Simulation summary

Crystal	Symmetry	System	Method	Remark	Result	observed
trigonal Ge1 Ni1 Pd1	No. 156	under biaxial strain of +1.6% in the (0001) plane, other dimensions fixed	DFT-PBE	-	near-Fermi-level density of states (DOS, window half-width ≈ 0.2 eV) 0.533 states/eV per atom; energy difference ΔE with respect to the unstrained lattice 7.752 meV/atom; direction-averaged in-plane stress σ_ip (positive for tension) 5.408 GPa	-
hexagonal Co4 Ge1 Si1	No. 187	-	DFT-PBEsol	-	near-Fermi-level density of states (DOS, window half-width ≈ 0.2 eV) 0.980 states/eV per atom	-
orthorhombic Ge2 Ni1 Pd1	No. 31	(010) plane strained biaxially by -0.8%	optB86b-vdW	-	near-Fermi-level density of states (DOS, window half-width ≈ 0.2 eV) 0.284 states/eV per atom; energy difference ΔE with respect to the unstrained lattice 0.894 meV/atom; direction-averaged in-plane stress σ_ip (positive for tension) -1.014 GPa	-
monoclinic Cu1 Ni1 Ti2	No. 11	+0.75% strain applied along the [001] axis	DFT-r2SCAN	-	near-Fermi-level density of states (DOS, window half-width ≈ 0.2 eV) 0.623 states/eV per atom	-
cubic lanthanum dialuminide	No. 227	lattice parameters set to ScAl₂ values	DFT-r2SCAN	-	near-Fermi-level density of states (DOS, window half-width ≈ 0.2 eV) 0.509 states/eV per atom	-
CsCoCl3	P63/mmc	no spin	r2SCAN+rVV10	-	near-Fermi-level density of states (DOS, window half-width ≈ 0.2 eV) 1.168 states/eV per atom	-
BaTaS3	P63/mmc	on the lattice of BaTiS3	DFT-PBEsol	-	near-Fermi-level density of states (DOS, window half-width ≈ 0.2 eV) 0.306 states/eV per atom	-
face-centered cubic cobalt metal	-	-	DFT-r2SCAN	-	near-Fermi-level density of states (DOS, window half-width ≈ 0.2 eV) 0.654 states/eV per atom; mean magnitude of the group velocity on the Fermi surface 5.520 10⁵ m/s; degree of spin polarisation around E_F -61.83 %; largest single-site spin moment (m_max) 1.980 μB	Co (cubic close-packed (fcc), nanocrystalline, Fm-3m): ordered moment = 1.8 μB (film, 21.6 nm, for Co, 300 K, SQUID magnetometry)
monoclinic Cr2 N4 Ta1 Ti1	No. 10	under 2.5 GPa pressure	DFT-PBEsol	-	near-Fermi-level density of states (DOS, window half-width ≈ 0.2 eV) 0.399 states/eV per atom; degree of spin polarisation around E_F -21.85 %; largest single-site spin moment (m_max) 2.011 μB	-
orthorhombic O1 S1 W1	No. 65	-1% strain applied along the [100] axis	DFT-PBEsol	-	near-Fermi-level density of states (DOS, window half-width ≈ 0.2 eV) 0.370 states/eV per atom; energy difference ΔE with respect to the unstrained lattice 1.760 meV/atom; applied uniaxial stress (σ > 0 for tension) -3.554 GPa	-
Hf2Co3Pt3B2	P4mm	on the lattice of Hf2Rh3Pt3B2	DFT-PBE	doubtful	near-Fermi-level density of states (DOS, window half-width ≈ 0.2 eV) 0.471 states/eV per atom; degree of spin polarisation around E_F -25.51 %; largest single-site spin moment (m_max) 0.388 μB	-
cubic Hf3 N4 Zr1	No. 221	-	DFT-PBEsol	-	near-Fermi-level density of states (DOS, window half-width ≈ 0.2 eV) 0.316 states/eV per atom	-
CoNbO4	Cmmm	-	WC	-	near-Fermi-level density of states (DOS, window half-width ≈ 0.2 eV) 0.346 states/eV per atom	-
AgCd	Pm-3m	-	DFT (LDA)	-	near-Fermi-level density of states (DOS, window half-width ≈ 0.2 eV) 0.243 states/eV per atom; mean magnitude of the group velocity on the Fermi surface 14.78 10⁵ m/s; direction-averaged Drude plasma frequency 9.352 eV; ⟨ρλ⟩ (orientational average) 8.770 10⁻¹⁶ Ω m²	-
tetragonal Hf1 O6 Ru1 Sr2	No. 123	(110) plane strained biaxially by +1.5%	optB88-vdW	-	near-Fermi-level density of states (DOS, window half-width ≈ 0.2 eV) 0.260 states/eV per atom; degree of spin polarisation around E_F -60.82 %; largest single-site spin moment (m_max) 1.326 μB	-
monoclinic Ag1 Co1	No. 10	-	DFT-PBE	-	near-Fermi-level density of states (DOS, window half-width ≈ 0.2 eV) 1.035 states/eV per atom; degree of spin polarisation around E_F -71.05 %; largest single-site spin moment (m_max) 1.780 μB	-